First-principles data

With DFT (LDA), we obtain for a (010)-oriented surface of HfIn2 in No. 65 (film thickness 20.2 Å) a computed bandgap of 0.00 eV. With DFT-HSE06, we obtain for Cl4Cs2F2Ge in No. 139 a computed bandgap of 4.76 eV. Calculations on F2OV in No. 44 with BEEF-vdW yield a computed bandgap of 1.03 eV. With DFT-HSE06, we obtain for a (001)-oriented film of BiNbZr3 (thickness t ≈ 11 Å (ordered-cell indices), Sn substitution at the outermost Bi sites) a computed bandgap of 0.00 eV. When MgO3Sn (phase not stated) is measured, the optical gap is 3.38 eV (film, direct allowed, spray-deposited from 1:1 Mg:Sn solution, annealed at 500 C, Tauc plot). With DFT-HSE06, we obtain for LiNbO3-type MgO3Sn a computed bandgap of 4.21 eV. With HSE12, we obtain for a (001)-oriented surface of CaO6V2 in No. 15 (film thickness 11.1 Å) a computed bandgap of 4.77 eV. Calculations on a (0001)-oriented surface of Au2Sb in No. 194 (film thickness 8.6 Å) with DFT-HSE06 yield a computed bandgap of 0.00 eV. With DFT-r2SCAN, we obtain for Ni6Ag2Co3CuSn4 in Cm a computed bandgap of 0.00 eV. Calculations on the (100) surface of La3AlO in Cmcm (7.6 Å film) with DFT-HSE06 yield a computed bandgap of 0.00 eV. With DFT-HSE06, we obtain for the (100) surface of LaZnAl in Imm2 (6.9 Å film) a computed bandgap of 0.00 eV. Calculations on a (100)-oriented surface of CeSe3Yb in No. 63 (film thickness 8.0 Å) with DFT-HSE06 yield a computed bandgap of 0.45 eV. Calculations on a (001)-oriented surface of K2Se3Te in No. 14 (film thickness 6.3 Å) with GAM yield a computed bandgap of 2.00 eV. With HISS, we obtain for a (001)-oriented surface of AsScSe in No. 62 (film thickness 4.5 Å) a computed bandgap of 1.14 eV. Measurements on PtS2 (P-3m1) find a band gap of 0.7 eV (powder, quoted from Hulliger). With HSEsol, we obtain for PtS2 in No. 166 a computed bandgap of 1.56 eV. With MGGAC, we obtain for CsNbTe4Tl2 in No. 121 a computed bandgap of 2.02 eV. Calculations on a (010)-oriented surface of HfNb2Sn in No. 11 (film thickness 3.6 Å) with DFT-HSE06 yield a computed bandgap of 0.00 eV. Calculations on Ga2SiS in I-42d with DFT-HSE06 yield a computed bandgap of 2.08 eV. With DFT-HSE06, we obtain for Al2HfPd8 in No. 71 a computed bandgap of 0.00 eV. With DFT-HSE06, we obtain for GaInSeTi6 in No. 216 (remark: doubtful: the gap is so narrow that the bands may be crossed or inverted) a computed bandgap of 0.08 eV. Calculations on F7InLu2 in No. 65 with B3LYP yield a computed bandgap of 5.60 eV. Calculations on the (11-20) surface of MgSc4AgZn2 in R-3m (11.9 Å film) with DFT-HSE06 yield a computed bandgap of 0.00 eV. Calculations on CCuNb2 MAX phase with DFT-HSE06 yield a computed bandgap of 0.00 eV. With mTASK, we obtain for a (11-20)-oriented surface of BeCdSSe in No. 156 (film thickness 13.3 Å) a computed bandgap of 3.07 eV. As measured, bulk CsO3V (Pbcm) has an optical gap of 3.4 eV (approximate absorption edge). With HSEsol, we obtain for a (010)-oriented surface of CsO3V in No. 57 (film thickness 6.1 Å) a computed bandgap of 4.63 eV.